Computed values

PW91 predicts that a (101) film of Al₂Cu (approx. thickness 10 Å, Ru instead of the outermost Cu) has a work function of 4.6 eV.
PET-MAD-S 1.6 (machine-learned potential) predicts that C₃GeSi₂Sn₂ (Cm, no. 8) has a shear modulus (Hill average) of 47.39 GPa, a Young's modulus (Hill average) of 122.9 GPa and a highest zone-centre vibration of the computed cell of 855.1 cm⁻¹.
GGA-PBEsol gives GaO₄Ta (I4̄m2, no. 119) a computed band gap of 2.5 eV. Experiment gives GaO4Ta (P2/c) a band gap of 4.61 eV (powder, diffuse reflectance).
GGA-PBEsol predicts that Ge₃La₂Ni₃PdZn₃ (P3m1, no. 156) has a density of states within about 0.4 eV of the Fermi level of 0.517 states/eV per atom and an energy of mixing from La2Pd4Zn3Ge3 and La2Ni4Zn3Ge3 in the P6/mmm structure of 9.013 meV/atom.
GGA-PBEsol gives B₄P₃Sb (P4̄3m, no. 215) a birefringence (extraordinary less ordinary index) of 0.000.
GGA-PBEsol gives the (111) surface of cubic Cs₂I₆Zr (6.7 Å slab) a computed smallest direct gap of 1.979 eV.
GGA-PBE gives LaAlO3 (I4/mcm) a formation energy of -3.3 eV/atom. As measured, La2Al2O6 (R-3c) has a formation enthalpy of -3588 kJ/mol, or -3.7185 eV/atom (298 K).
PET-OMat-S (machine-learned potential) gives a neutral Te monovacancy in ordered CdSe₀.₅Te₀.₅ (P4̄m2, no. 115) (biaxially strained by +2% in the (001) plane, supercell of 32 atoms, pure-element chemical potentials) a formation energy of 2.2 eV.
PW91+U gives Sb substituting for Mn (site 2 of 2) in Ca2Mn3O8 (C2/m) (1 in 6) a computed widest gap near the Fermi level of 1.402 eV and a computed gap between filled and empty levels of 0.000 eV.
vdW-DF-C09 gives the (110) surface of AlTaO4 (I41md) (4.6 Å film) an electron affinity of 4.1 eV.
GGA-PBEsol gives a neutral Al monovacancy (site 6 of 8) in Al₈MoTi₃ (Imm2, no. 44) (24 atoms per supercell, pure elements as reference) a formation energy of 1.8 eV.
r²SCAN gives the (101̄0) surface of Al₅W (P6₃22, no. 182) (4.2 Å slab) a work function of 4.6 eV.
GGA-PBEsol predicts that ordered Sn₀.₀₆₂₅Ge₀.₀₆₂₅Si₀.₈₇₅ (Cm, no. 8) has a volume of 21 Å³/atom.
r²SCAN gives Se on the P site (site 2 of 3) in ordered NbAs₀.₂₅P₀.₇₅ (Cc, no. 9) (1 out of 12) a computed gap between filled and empty levels of 0.000 eV.
rev-vdW-DF2 gives the (100) surface of Ge₂Hf₃ (P4/mbm, no. 127) (14.2 Å slab) a density of states within about 0.2 eV of the Fermi level of 0.802 states/eV per atom.
GGA-PBE gives Na₈O₁₀SeTe (P1, no. 1) a formation energy of -1.4 eV/atom.
LDA gives the (010) surface of ZrTiSi4 (Amm2) (5.4 Å film) (remark: doubtful: it includes the strain energy of another functional's geometry) a surface energy of 2.4 J/m2.
GGA-PBEsol predicts that a neutral Zn-on-Mg antisite in MgAg6Zn (P4/mmm) (32-atom cell) has a density of states within about 0.4 eV of the Fermi level of 0.285 states/eV per atom.
LAK gives Co substituting for Fe in BaFe2Al9 (P6/mmm) (1 in 4) a density of states within about 0.4 eV of the Fermi level of 0.495 states/eV per atom.
HSE06@PBE predicts that the (010) surface of Al₂O₃ (Pnnm, no. 58) (14.6 Å slab) has an electron affinity of 3.9 eV. As measured, Al2O3 (phase not stated) has an electron affinity of 1.92 eV.
GGA-PBEsol predicts that the (0001) surface of 4H-Au (P63/mmc) (16.7 Å film) has a computed band gap of 0.0 eV. When bulk Au (Fm-3m) is measured, the band gap is 0 eV (a metal, no gap).
SevenNet-0 (machine-learned potential) gives a neutral O monovacancy (site 4 of 4) in Mg₅O₆Zn (P6̄m2, no. 187) (36 atoms per supercell, pure elements as reference) a formation energy of 4.9 eV.
HSE06@PBE gives N on the O site (site 3 of 3) in beta-Ga₂O₃ (C2/m, no. 12) (with 5.56% nitrogen) a computed widest gap near the Fermi level of 3.177 eV, a computed gap between filled and empty levels of 3.177 eV, a net spin moment of the cell of 1 μB and a largest spin moment on one atom of 0.299 μB. Experiment gives undoped Ga2O3 (C2/m) a band gap of 4.9 eV (bulk).
GGA-PBEsol gives La2YH6F3 (R-3m) a volume of 16 Å³/atom.
GGA-PBEsol gives BiNaY (I4/mmm, no. 139) a formation energy of -0.5 eV/atom.
GGA-PBE predicts that SnHf2TiO8 (P3m1) (remark: doubtful: it includes the strain energy of another functional's geometry) has an energy of mixing from SnHf3O8 and SnTi3O8 in the P3m1 structure of -0.679 meV/atom.
GGA-PBE gives the (001) surface of rock-salt LaSe (Fm-3m) (15.3 Å film) a density of states within about 0.2 eV of the Fermi level of 0.544 states/eV per atom.
MACE-MPA-0 (machine-learned potential) gives a neutral N interstitial in ScIn2AlN4 (C2/m) (32-atom cell, from the pure elements) a formation energy of 1.9 eV.
GGA-PBEsol gives neutral antisite Cd on the Sc sublattice in AlCdO₄Sc (R3m, no. 160) (calculated in a cell of 28 atoms) a mean outward shift of the defect site's first shell of neighbours of 0.118 Å and a largest shift of a host atom of 0.163 Å.
r²SCAN gives the (112̄0) surface of NaO₃Ta (R3c, no. 161) (8.2 Å slab) a surface energy of 1.4 J/m2.
r2SCAN+D3(BJ) gives LiN₆NaSi₄ (Cm, no. 8) a volume of 10 Å³/atom.
GGA-PBEsol predicts that the (10-10) surface of L11 PtCu (R-3m) (6.3 Å film) (remark: doubtful: it includes the strain energy of another functional's geometry) has a surface energy of 2.2 J/m2.